DFT results

Zr2CaBaO6 in Pm, no. 6; MACE-MPA-0 (machine-learned potential) (remark: doubtful); Hill shear modulus 51.00 GPa; Young's modulus (Voigt–Reuss–Hill average) 135.1 GPa; Poisson's ratio (Voigt–Reuss–Hill average) 0.324; longitudinal acoustic velocity (polycrystalline average) 6.269 km s⁻¹; transverse wave speed cT in a polycrystalline solid 3.197 km s⁻¹; elastic-constant Debye temperature TD 430.8 K
B19 IrW; PBE; cell volume per atom 15.2 Å^3/atom [lab value: volume 14.78 Å³/atom (diffraction)]
ReWSe4 in P-6m2, no. 187, at p = 1 GPa; PBE+D3(BJ); a-axis lattice constant 3.252 Å; density 9.886 g cm⁻³; average nearest-neighbor distance 2.528 Å; minimum first-shell distance around W 2.532 Å; largest W–ligand distance in the first coordination shell 2.532 Å; volume strain εV -2.245 %
Sn6AgNiAu4 in P3m1, no. 156; PET-OMat-S (machine-learned potential); stiffness matrix element C44 26.02 GPa; Poisson's ratio (Voigt–Reuss–Hill average) 0.369; longitudinal acoustic velocity (polycrystalline average) 3.085 km s⁻¹; transverse wave speed cT in a polycrystalline solid 1.405 km s⁻¹; elastic-constant Debye temperature TD 166.5 K